| crystal | symmetry | system | method | remark | result | experiment |
|---|---|---|---|---|---|---|
| B2 NiAl | No. 221 | [110], [001] shear strain component = +3% | r2SCAN meta-GGA | - | average nearest-neighbor distance 2.444 Å; distance from nickel to the closest atom in its first coordination shell 2.444 Å; largest Ni–ligand distance in the first coordination shell 2.514 Å | - |
| AuAlSe$_2$ | No. 166 | - | PET-OMat-S (machine-learned potential) | - | mean atomic volume 23.7 Å³/atom | - |
| Ag2TiCl6 | R-3 | - | PET-MAD-S 1.6 (machine-learned potential) | - | C$_{44}$ 8.11 GPa; Poisson's ratio (Voigt–Reuss–Hill average) 0.307; longitudinal sound velocity v$_l$ (polycrystalline) 2.712 km/s; polycrystalline transverse sound velocity 1.430 km/s; Debye temperature (elastic) 165.6 K | - |
| Sr$_2$PdPtAg$_2$Ge$_4$ | No. 21 | - | MACE-MPA-0 (machine-learned potential) | - | mean atomic volume 21.1 Å³/atom | - |
| TaW$_3$Mo$_4$ | No. 47 | biaxially strained by +1.5% in the (100) plane | GGA-PBEsol | - | lowest optical phonon frequency at Γ (imaginary shown as negative) 97.37 1/cm | - |
| Mg$_3$Zn$_3$Se$_4$Te$_2$ | No. 156 | - | HSE12 | - | calculated bandgap energy 2.21 eV | - |
| HfSnS$_4$ | No. 12 | - | rVV10 | - | K$_0$ 37 GPa | - |
| Cu$_2$InBTeSe$_3$ | No. 1 | - | PET-MAD-S 1.6 (machine-learned potential) | - | modulus of rigidity (Hill average) 29.80 GPa; Young's modulus (Voigt–Reuss–Hill average) 77.61 GPa; maximum phonon frequency at Γ (simulation cell) 519.8 1/cm; alloy formation enthalpy from the I$\bar{4}$ parent compounds Cu$_2$InBSe$_4$ and Cu$_2$InBTe$_4$ 12.54 meV atom⁻¹; Poisson's ratio (Voigt–Reuss–Hill average) 0.302; longitudinal sound velocity v$_l$ (polycrystalline) 4.232 km/s | - |
| GaAl$_3$As$_4$ | No. 215 | biaxially strained by +1.5% in the (001) plane | PET-OMat-S+D3(BJ) (machine-learned potential) | - | average lattice thermal conductivity at 300 K 39.71 W m-1 K-1; basal-plane (⊥ c) lattice thermal conductivity at T = 300 K 39.80 W m-1 K-1; phonon thermal conductivity along the c-axis at 300 K 39.52 W m-1 K-1; isotopically pure lattice thermal conductivity κ$_{pure}$ at 300 K, averaged over x, y and z 40.14 W m-1 K-1 | - |
| Ti$_3$Zn$_2$Si | No. 123 | - | GGA-PBEsol | - | mean atomic volume 14.5 Å³/atom | - |
| Pt$_7$Ni | No. 225 | - | WC | doubtful | magnetic moment 0.26 μ_B/atom | - |
| LaGaAl | C2/m | - | MACE-MPA-0 (machine-learned potential) | - | K$_0$ 58 GPa | - |
| BaZrAs2O8 | P-3m1 | - | HLE16 | - | directionally averaged hole effective mass (harmonic mean) 2.628 m_e | - |
| Sr$_2$AuZn | No. 160 | - | HSE06 hybrid DFT | - | calculated bandgap energy 0.00 eV | - |
| SrRuTeO$_6$ | No. 149 | -0.8% [0001] uniaxial strain | HSE06 hybrid DFT | - | mean atomic volume 14.0 Å³/atom | - |
| Pt3Sn4 | C2/m | - | HSE06 hybrid DFT | - | mean atomic volume 20.6 Å³/atom | - |
| ZnAl$_2$O$_4$ spinel | No. 227 | (110)-plane biaxial strain: -3%, cell clamped out of plane | r²SCAN+D3(BJ)-ATM | without LO-TO splitting | highest optical phonon frequency at Γ 847 1/cm | unstrained ZnAl2O4 (Fd-3m): highest zone-centre phonon = 758 cm⁻¹ (single crystal, Raman) |
| CdSnO$_3$ | No. 63 | - | N12 | doubtful | low-frequency dielectric constant 18.2 | - |
| Zn$_2$CdSe$_2$Te | No. 36 | - | GGA-PBEsol | doubtful | low-frequency dielectric constant 11.0 | - |
| Ru4Al3In9 | P1 | - | r2SCAN meta-GGA | - | maximum phonon frequency at Γ (simulation cell) 349.9 1/cm; alloy formation enthalpy from the P42/mnm parent compounds RuIn$_3$ and RuAl$_3$ 29.79 meV atom⁻¹ | - |
| Pb$_3$O$_4$ | No. 55 | biaxially strained by +1.5% in the (100) plane | r2SCAN meta-GGA | without LO-TO splitting | highest optical phonon frequency at Γ 506 1/cm | unstrained Pb3O4 (minium, P42/mbc): highest zone-centre phonon = 548 cm⁻¹ (powder, 295 K, micro-Raman) |
| Zr$_4$InAl | No. 187 | - | TM | - | formation energy -0.35 eV/atom | - |
| InAl5PAs5 | Pmm2 | - | PET-OMAD-S (machine-learned potential) | - | average lattice thermal conductivity at 300 K 22.84 W m-1 K-1; isotopically pure lattice thermal conductivity κ$_{pure}$ at 300 K, averaged over x, y and z 22.85 W m-1 K-1 | - |
| Co$_4$CuAgAl$_2$ | No. 65 | biaxially strained by +4.5% in the (001) plane | GGA-PBEsol | without LO-TO splitting | highest optical phonon frequency at Γ 362 1/cm | - |